DFT results

Q: What does GW (G0W0 from r2SCAN) give for C substituting for Ge (site 3 of 5) in SnGe5Si8 (Imm2) (1 in 10)?
A: The calculated largest energy gap near the Fermi level is 0.698 eV and the calculated occupied-unoccupied gap is 0.698 eV.

Q: What does DSH give for a Be atom occupying a S lattice site in orthorhombic indium(II) sulfide (Pnnm) (1-in-16 replacement) (remark: doubtful)?
A: The calculated largest energy gap near the Fermi level is 1.349 eV and the calculated occupied-unoccupied gap is 1.349 eV.
Measurements on undoped InS (Pnnm) find a band gap of 1.9 eV (single crystal, 300 K, optical measurements).

Q: What does DSH give for Al<sub>6</sub>P<sub>3</sub>As<sub>2</sub>Sb (Cm)?
A: The calculated largest energy gap near the Fermi level is 1.713 eV and the calculated occupied-unoccupied gap is 1.713 eV.

Q: What does HSE06 give for KCuHfS3 (Cmcm)?
A: The calculated largest energy gap near the Fermi level is 1.688 eV and the calculated occupied-unoccupied gap is 1.688 eV.
In experiments on it, the band gap is 1.7 eV (powder, diffuse reflectance).

Q: What does GW (G0W0 from HSE06) give for a K atom occupying a Rb lattice site in RbH<sub>3</sub>O<sub>2</sub> (Cmc2<sub>1</sub>) (1-in-6 replacement)?
A: The calculated largest energy gap near the Fermi level is 7.492 eV and the calculated occupied-unoccupied gap is 7.492 eV.

Q: What does Hartree-Fock give for Cd<sub>3</sub>HgZn<sub>3</sub>Te<sub>7</sub> (R3m)?
A: The calculated largest energy gap near the Fermi level is 6.991 eV and the calculated occupied-unoccupied gap is 6.991 eV.

Q: What does PBEsol give for a Si atom occupying a Ga lattice site (site 1 of 3) in ScGa<sub>3</sub>Al<sub>3</sub>N<sub>7</sub> (R3m) (8.33% Si doping)?
A: The calculated largest energy gap near the Fermi level is 1.298 eV and the calculated occupied-unoccupied gap is 0.000 eV.

Task: estimate the MS-B86bl result for Te substituting for Se in 1T-SnSe2 (P-3m1) (1 in 18).
Answer: calculated largest energy gap near the Fermi level 0.694 eV and calculated occupied-unoccupied gap 0.694 eV
Experiment gives undoped SnSe2 (CdI2 type (C6), P-3m1) a band gap of 1.0 eV (indirect).

Q: What does HISS give for a Br atom occupying an O lattice site in beta-cristobalite silicon dioxide (I-42d) (1-in-16 replacement)?
A: The calculated largest energy gap near the Fermi level is 4.119 eV, the calculated occupied-unoccupied gap is 2.337 eV, the total magnetization of the cell is 1 Bohr magnetons and the maximum spin magnetic moment on a single atom is 0.088 Bohr magnetons.
Experiment gives undoped SiO2 (phase not stated) a band gap of 9.0 eV (300 K).

Q: What does HSE06@PBE give for a neutral O vacancy (site 2 of 3) in Ta2O5 (Cmmm) (28-atom cell)?
A: The calculated largest energy gap near the Fermi level is 2.512 eV and the calculated occupied-unoccupied gap is 1.551 eV.
Measurements on undoped Ta2O5 (phase not stated) find a band gap of 3.9 eV.

Q: What does BEEF-vdW give for Ra substituting for Cs in Cs2KMoF6 (Fm-3m) (1 in 6)?
A: The calculated largest energy gap near the Fermi level is 1.319 eV and the calculated occupied-unoccupied gap is 0.000 eV.

Task: estimate the HSE06 result for Ba<sub>3</sub>VO<sub>5</sub> (I4/mcm).
Answer: calculated largest energy gap near the Fermi level 2.315 eV, calculated occupied-unoccupied gap 2.315 eV and maximum spin magnetic moment on a single atom 0.770 Bohr magnetons

Task: estimate the PBEsol result for a Si atom occupying a Ga lattice site (site 3 of 4) in ordered In<sub>0.375</sub>Ga<sub>0.625</sub>P (Fmm2) (20% Si doping).
Answer: calculated largest energy gap near the Fermi level 1.023 eV and calculated occupied-unoccupied gap 0.000 eV

Task: estimate the r2SCAN+rVV10 result for a H atom occupying an O lattice site (site 3 of 3) in Sc<sub>3</sub>NO<sub>3</sub> (P2<sub>1</sub>/m) (1-in-12 replacement).
Answer: calculated largest energy gap near the Fermi level 1.764 eV and calculated occupied-unoccupied gap 0.000 eV

Q: What does HSE12s give for Ca<sub>8</sub>AuBi<sub>5</sub> (I-4)?
A: The calculated largest energy gap near the Fermi level is 0.946 eV and the calculated occupied-unoccupied gap is 0.946 eV.

Task: estimate the r2SCAN+D3(BJ) result for Zr2TiSiO8 (Cmm2).
Answer: calculated largest energy gap near the Fermi level 2.602 eV and calculated occupied-unoccupied gap 2.602 eV

Q: What does DD-r2SCANH give for CaTl<sub>2</sub>HgF<sub>6</sub> (P1)?
A: The calculated largest energy gap near the Fermi level is 6.106 eV and the calculated occupied-unoccupied gap is 6.106 eV.

Q: What does PBEsol give for a neutral Na vacancy in NaIn2GaI4 (P2/m) (32-atom cell)?
A: The calculated largest energy gap near the Fermi level is 1.027 eV and the calculated occupied-unoccupied gap is 0.000 eV.

Q: What does LDA give for a Ge atom occupying an Ag lattice site in Ag<sub>2</sub>O<sub>3</sub> (disilver trioxide) (Fdd2) (1-in-12 replacement)?
A: The calculated largest energy gap near the Fermi level is 0.321 eV and the calculated occupied-unoccupied gap is 0.000 eV.

Q: What does r2SCAN give for a La atom occupying a Zr lattice site in Sr<sub>2</sub>ZrPbO<sub>6</sub> (P2<sub>1</sub>/c) (1-in-4 replacement)?
A: The calculated largest energy gap near the Fermi level is 2.620 eV and the calculated occupied-unoccupied gap is 0.000 eV.

Task: estimate the HSE06 result for In substituting for Mg in MgZnSn2As4 (I-4) (1 in 5).
Answer: calculated largest energy gap near the Fermi level 0.733 eV and calculated occupied-unoccupied gap 0.000 eV

Task: estimate the GW (G0W0 from HSE06) result for 2H-WSe2 (P63/mmc).
Answer: calculated largest energy gap near the Fermi level 1.561 eV and calculated occupied-unoccupied gap 1.561 eV
As measured, it has a band gap of 1.2 eV (n-type).

Q: What does PBEsol give for Mg<sub>2</sub>Cd<sub>3</sub>S<sub>4</sub>Se (Imm2)?
A: The calculated largest energy gap near the Fermi level is 1.577 eV and the calculated occupied-unoccupied gap is 1.577 eV.

Q: What does PBEsol give for Ca<sub>3</sub>V<sub>2</sub>O<sub>8</sub> (tricalcium divanadate) (C2/m)?
A: The calculated largest energy gap near the Fermi level is 3.424 eV and the calculated occupied-unoccupied gap is 3.424 eV.
Experimentally, Ca3V2O8 (R3c) has an optical gap of 3.55 eV (powder, UV-vis diffuse reflectance onset).

Q: What does HSE06 give for a neutral vacant Cd site (4-fold site) in Cd<sub>2</sub>OS (Pnma) (calculated in a cell of 32 atoms) (remark: doubtful: the moment doesn't fit the electron count, so bands are partly filled on this k-mesh)?
A: The calculated largest energy gap near the Fermi level is 0.949 eV, the calculated occupied-unoccupied gap is 0.000 eV, the total magnetization of the cell is 0.505 Bohr magnetons and the maximum spin magnetic moment on a single atom is 0.160 Bohr magnetons.

Task: estimate the DD-RSH-CAM result for ZnSeO<sub>3</sub> (zinc selenite) (Pnma).
Answer: calculated largest energy gap near the Fermi level 6.407 eV and calculated occupied-unoccupied gap 6.407 eV

Q: What does HISS give for ScAlTa2O8 (P2/m)?
A: The calculated largest energy gap near the Fermi level is 4.660 eV and the calculated occupied-unoccupied gap is 4.660 eV.

Task: estimate the RS-DDH result for a neutral Sn antisite on the S site (4-fold site) in CaSn<sub>2</sub>S<sub>4</sub> (Ama2) (calculated in a cell of 28 atoms).
Answer: calculated largest energy gap near the Fermi level 1.405 eV and calculated occupied-unoccupied gap 1.405 eV

Task: estimate the B3PW91 result for HfGe<sub>3</sub>O<sub>8</sub> (P2/m).
Answer: calculated largest energy gap near the Fermi level 3.641 eV and calculated occupied-unoccupied gap 3.641 eV

Q: What does HSE06 give for GaAl<sub>3</sub>B<sub>2</sub>P<sub>6</sub> (C2)?
A: The calculated largest energy gap near the Fermi level is 1.600 eV and the calculated occupied-unoccupied gap is 1.600 eV.

Task: estimate the CAM-B3LYP result for a neutral native O interstitial in Ti<sub>2</sub>VO<sub>5</sub> (C2/c) (calculated in a cell of 32 atoms).
Answer: calculated largest energy gap near the Fermi level 3.354 eV, calculated occupied-unoccupied gap 3.354 eV, total magnetization of the cell 10 Bohr magnetons and maximum spin magnetic moment on a single atom 2.120 Bohr magnetons

Q: What does HSE06+D3(BJ) give for As<sub>2</sub>SSe<sub>2</sub> (P-1)?
A: The calculated largest energy gap near the Fermi level is 1.013 eV and the calculated occupied-unoccupied gap is 1.013 eV.
In the lab, As2SSe2 (amorphous) shows an optical gap of 1.62 eV (298 K, photon energy where absorption coefficient is about 8 cm-1, optical transmission).